Computed values

LDA+SOC run on ZrAgZn (P-6m2) (remark: doubtful) finished: density of states within about 0.2 eV of the Fermi energy = 0.614 states/eV per atom
r²SCAN+D3(BJ) run on copper, +2% [110] uniaxial strain finished: density of states within about 0.2 eV of the Fermi energy = 0.282 states/eV per atom, average Fermi velocity = 11.45 10⁵ m/s, direction-averaged ωp = 9.318 eV, direction-averaged ρλ = 6.507 10⁻¹⁶ Ω m², E_strain = 2.102 meV/atom, uniaxial stress (tension positive) = 2.890 GPa [observed: unstrained Cu (Fm-3m): plasma energy 9.3 eV (optical constants)]
HSE run on In2Al (C2/m), on the lattice of In2Sn (remark: doubtful: it relaxed to a cell whose proportions differ from the given one's by over 8%) finished: density of states within about 0.2 eV of the Fermi energy = 0.514 states/eV per atom
SCAN run on MgRhNi2C (P4/mmm, No. 123) finished: density of states within about 0.2 eV of the Fermi energy = 0.629 states/eV per atom
HSE run on PbSn (R-3m), -3% uniaxial strain along [1-100] finished: density of states within about 0.2 eV of the Fermi energy = 0.137 states/eV per atom, E_strain = 4.426 meV/atom, uniaxial stress (tension positive) = -1.295 GPa
r²SCAN+SOC run on HfTi3C2 (Pm) finished: density of states within about 0.2 eV of the Fermi energy = 0.628 states/eV per atom
r²SCAN run on Ta3Pd2 (I4/mmm), -2% biaxial strain in the (001) plane finished: density of states within about 0.2 eV of the Fermi energy = 0.627 states/eV per atom, average in-plane stress (σxx + σyy)/2 (tensile > 0) = -5.016 GPa
r²SCAN run on GaSi5 (P-3m1) finished: density of states within about 0.2 eV of the Fermi energy = 0.398 states/eV per atom, direction-averaged ωp = 13.57 eV, basal-plane Drude plasma energy ħω_p = 14.32 eV, bare c-axis plasma frequency ωp,c = 11.94 eV, direction-averaged ρλ = 4.452 10⁻¹⁶ Ω m², basal-plane resistivity scaling figure of merit (ρ0λ) = 4.032 10⁻¹⁶ Ω m²
LDA (VWN) run on Cu3O (P-31m, No. 162), at 6 GPa finished: density of states within about 0.2 eV of the Fermi energy = 0.225 states/eV per atom
GGA-PBEsol run on SrAg2GeP (I4mm, No. 107) finished: density of states within about 0.2 eV of the Fermi energy = 0.213 states/eV per atom, Hill-averaged shear modulus GH = 38.52 GPa, E_VRH = 98.75 GPa, elastic constant C11 = 127.3 GPa, elastic constant C12 = 38.56 GPa, elastic constant C13 = 57.38 GPa
HSEsol run on La2Rh3Ge (R-3m, No. 166) finished: density of states within about 0.2 eV of the Fermi energy = 0.400 states/eV per atom
r²SCAN run on Ta2WTi3 (Amm2, No. 38), fixed Ta2WMo3 cell finished: density of states within about 0.2 eV of the Fermi energy = 1.317 states/eV per atom, direction-averaged ωp = 5.152 eV, direction-averaged ρλ = 7.296 10⁻¹⁶ Ω m²
GGA-PBEsol run on Sc2CSb (P63/mmc, No. 194) finished: density of states within about 0.2 eV of the Fermi energy = 0.284 states/eV per atom, Hill-averaged shear modulus GH = 66.28 GPa, E_VRH = 164.6 GPa, elastic constant C11 = 203.8 GPa, elastic constant C12 = 65.89 GPa, elastic constant C13 = 54.70 GPa
HSEsol run on Sr2Cr3As2O2 (I-4m2, No. 119), (001) in-plane biaxial strain of -3% finished: density of states within about 0.2 eV of the Fermi energy = 0.249 states/eV per atom, spin polarization ratio near the Fermi energy = 30.98 %, max. atomic spin moment ms = 3.484 μ_B, E_strain = 18.82 meV/atom, average in-plane stress (σxx + σyy)/2 (tensile > 0) = -5.850 GPa [observed: unstrained Sr2Cr3As2O2 (I4/mmm): ordered moment 2.68 μB (for Cr, neutron powder diffraction)]
r²SCAN run on BaCdGa (P63/mmc, No. 194) finished: density of states within about 0.2 eV of the Fermi energy = 0.932 states/eV per atom
PBEsol+D3(BJ) run on CaAu2GeS4 (I222, No. 23), fixed CaAg2GeS4 cell finished: density of states within about 0.2 eV of the Fermi energy = 0.025 states/eV per atom
r²SCAN run on Zr4C3N (Cmmm, No. 65) finished: density of states within about 0.2 eV of the Fermi energy = 0.175 states/eV per atom
optB88-vdW run on Ag2BC2 (I4/mmm, No. 139), fixed Mg2BC2 cell finished: density of states within about 0.2 eV of the Fermi energy = 0.550 states/eV per atom
r²SCAN-L run on MgZnAl (Imma, No. 74) finished: density of states within about 0.2 eV of the Fermi energy = 0.376 states/eV per atom
GGA-PBEsol run on Ta3Sn (Pm-3n), -1% uniaxial strain along [111] finished: density of states within about 0.2 eV of the Fermi energy = 1.152 states/eV per atom
DFT-LDA run on TiRuNiAl (F-43m, No. 216) finished: density of states within about 0.2 eV of the Fermi energy = 0.720 states/eV per atom, average Fermi velocity = 3.348 10⁵ m/s
r²SCAN run on PdNi2Al (P4/mmm, No. 123), at 7.5 GPa finished: density of states within about 0.2 eV of the Fermi energy = 0.587 states/eV per atom, average Fermi velocity = 3.350 10⁵ m/s, spin polarization ratio near the Fermi energy = -64.58 %, max. atomic spin moment ms = 0.431 μ_B
SOGGA run on MgV4AlC2 (P-6m2, No. 187) finished: density of states within about 0.2 eV of the Fermi energy = 0.576 states/eV per atom
HSE run on Hf5BN4 (I4/m, No. 87), at 1.5 GPa finished: density of states within about 0.2 eV of the Fermi energy = 0.211 states/eV per atom
HSE run on ZrNi2Si2 (I4/mmm, No. 139), +1.5% [001] uniaxial strain finished: density of states within about 0.2 eV of the Fermi energy = 0.378 states/eV per atom, E_strain = 1.567 meV/atom, uniaxial stress (tension positive) = 2.563 GPa
DFT-LDA run on NiSn2 (Fm-3m, No. 225) (remark: doubtful) finished: density of states within about 0.2 eV of the Fermi energy = 0.387 states/eV per atom, average Fermi velocity = 8.587 10⁵ m/s
LDA (VWN) run on ErHBr2 (P63/mmc, No. 194) finished: density of states within about 0.2 eV of the Fermi energy = 2.957 states/eV per atom, spin polarization ratio near the Fermi energy = -96.50 %, max. atomic spin moment ms = 2.734 μ_B
r²SCAN run on BaLa2Hg3 (P4/mmm, No. 123) finished: density of states within about 0.2 eV of the Fermi energy = 0.929 states/eV per atom
HSE run on BaLaNi2As2 (P-3m1, No. 164) finished: density of states within about 0.2 eV of the Fermi energy = 0.250 states/eV per atom
AM05 run on RuRh (Pmma, No. 51) finished: density of states within about 0.2 eV of the Fermi energy = 1.128 states/eV per atom, average Fermi velocity = 4.050 10⁵ m/s
HSE run on Au3InSb2 (I4/mmm, No. 139) finished: density of states within about 0.2 eV of the Fermi energy = 0.278 states/eV per atom
r²SCAN-L run on TaPt (P4/mmm, No. 123) finished: density of states within about 0.2 eV of the Fermi energy = 0.580 states/eV per atom, average Fermi velocity = 6.108 10⁵ m/s